Crystal  Space group  Case  Theory  Remark  Result  expt.
tetragonal intermetallic Ti3RhCo2  P4/mmm  -  DFT (LDA)  doubtful  maximum local spin moment 0.000 μB  -
tetragonal Sr2K2NiO2S2  I4/mmm  -  PBEsol+U  -  maximum local spin moment 1.776 μB  -
trigonal Zn2MnI6 (zinc manganese iodide)  P-31m  -  DFT-HSE06  -  maximum local spin moment 4.527 μB  -
rhombohedral BaSr2Mn2O8 (barium strontium manganese oxide)  R3m  -  LDA+U  -  maximum local spin moment 1.754 μB  -
tetragonal Sr2MnSnO6 (strontium manganese tin oxide)  I4/m  (001) plane strained biaxially by -1.2%  WC  -  maximum local spin moment 2.625 μB  -
cubic MnZrF6  -  +1% biaxial (001) strain at constant perpendicular cell length  DFT-HSE06  -  maximum local spin moment 4.490 μB; ΔE vs. the undeformed cell 2.020 meV/atom; average in-plane stress (σ_xx + σ_yy)/2 (tensile > 0) 1.775 GPa  -
tetragonal Ba2CuAuO4 (barium copper gold oxide)  P4/mmm  (100) plane strained biaxially by -2%  DFT-HSE06  doubtful: the cells may be in different spin or electronic states, so their differences needn't come from the stated change  maximum local spin moment 0.154 μB; ΔE vs. the undeformed cell 17.49 meV/atom  -
AgMn2GaSe4  I-42m  on the lattice of AgCd2GaSe4  AM05  -  maximum local spin moment 4.325 μB  -
tetragonal intermetallic Pd3FeZn2  P4/mmm  using the Pd3FeCu2 cell parameters  HSEsol  -  maximum local spin moment 3.542 μB  -
Na2TiCrTe4  P2/m  -  DFT-HSE06  -  maximum local spin moment 3.479 μB  -
TaV2MoO6  R3  -  MS1  doubtful  maximum local spin moment 2.382 μB  -
CsErS2  R-3m  -2.4% biaxial strain in the (0001) plane  DFT-PBEsol  -  maximum local spin moment 2.794 μB; ΔE vs. the undeformed cell 8.510 meV/atom; average in-plane stress (σ_xx + σ_yy)/2 (tensile > 0) -2.112 GPa  -
CuSnO3  Pmma  -  HSE06+D3(BJ)  -  maximum local spin moment 0.789 μB  -
trigonal Ca2CoZnO2Se2  P3m1  -  DFT-HSE06  not the ground state  maximum local spin moment 2.457 μB  -
hexagonal VTe2 (vanadium telluride)  P6_3mc  -  HSE12s  -  maximum local spin moment 2.007 μB  -
rhombohedral YCrF6 (yttrium chromium fluoride)  R-3  (0001) plane strained biaxially by -3%  r2SCAN+rVV10  -  maximum local spin moment 2.547 μB; ΔE vs. the undeformed cell -8.852 meV/atom; average in-plane stress (σ_xx + σ_yy)/2 (tensile > 0) 0.969 GPa  -
orthorhombic LiFeF4 (lithium iron fluoride)  Cmmm  +1.6% uniaxial deformation along [100], cell otherwise fixed  LDA+U  -  maximum local spin moment 4.225 μB  -
rhombohedral BiFeO3  -  +2% biaxial (10-10) strain at constant perpendicular cell length  DFT-r2SCAN  -  maximum local spin moment 3.892 μB; ΔE vs. the undeformed cell 6.578 meV/atom; average in-plane stress (σ_xx + σ_yy)/2 (tensile > 0) 3.926 GPa  unstrained BiFeO3 (rhombohedrally distorted perovskite, R3c): ordered moment 4.11 μB (single crystal, for Fe)
orthorhombic MgVO3 (magnesium vanadium oxide)  Cmcm  (100) plane strained biaxially by -0.8%  DFT-PBEsol  -  maximum local spin moment 0.750 μB; ΔE vs. the undeformed cell 1.470 meV/atom; average in-plane stress (σ_xx + σ_yy)/2 (tensile > 0) -2.150 GPa  -
orthorhombic CuGeO3  Pmma  (001) plane strained biaxially by +1%  r2SCAN+D3(BJ)  not the ground state  maximum local spin moment 0.713 μB; ΔE vs. the undeformed cell 1.337 meV/atom; average in-plane stress (σ_xx + σ_yy)/2 (tensile > 0) 1.810 GPa  -
orthorhombic MnTe (manganese telluride)  Cmc2_1  -  optB88-vdW+U+SOC  -  maximum local spin moment 4.441 μB; maximum absolute m_orb over all atomic sites 0.020 μB  MnTe (P63/mmc): ordered moment 4.62 μB (for Mn, at 2 K, by neutron diffraction, on a single crystal)
In2MnCdF6  Fm-3m  on the lattice of In2MnZnF6  DFT-PBEsol  -  maximum local spin moment 4.166 μB  -
monoclinic MoF5 (molybdenum fluoride)  C2/c  -  HISS  -  maximum local spin moment 0.598 μB  -
rhombohedral FeAuF6 (iron gold fluoride)  R-3  (10-10) plane strained biaxially by -0.8%  N12-SX  -  maximum local spin moment 4.152 μB  -
monoclinic MgVO2 (magnesium vanadium oxide)  C2/m  +2% uniaxial deformation along [100], cell otherwise fixed  MGGAC  -  maximum local spin moment 2.555 μB  -
trigonal CaInVF6 (calcium indium vanadium fluoride)  P312  -0.75% axial strain in the [0001] direction  DFT-HSE06  -  maximum local spin moment 1.662 μB; ΔE vs. the undeformed cell 0.067 meV/atom; tension-positive uniaxial stress -0.157 GPa  -
NaAlVO4  I-4  -  DFT-r2SCAN  -  maximum local spin moment 0.779 μB  -
CdRuF6  R-3  -  DFT-HSE06  -  maximum local spin moment 1.671 μB  -
rhombohedral AuCrS2 (gold chromium sulfide)  R-3m  -  WC  -  maximum local spin moment 2.858 μB  -
cubic Fr2CsCuF6 (francium cesium copper fluoride)  Fm-3m  using the Fr2CsAgF6 cell parameters  LAK  -  maximum local spin moment 1.188 μB  -
Mg2Sc2MoWO8  C2/m  at 5 GPa  DFT-PBEsol  not the ground state  maximum local spin moment 0.823 μB  -
tetragonal NaTbO2 (sodium terbium oxide)  I4_1/amd  (001) plane strained biaxially by -0.5%  LDA (VWN)  -  maximum local spin moment 5.887 μB  -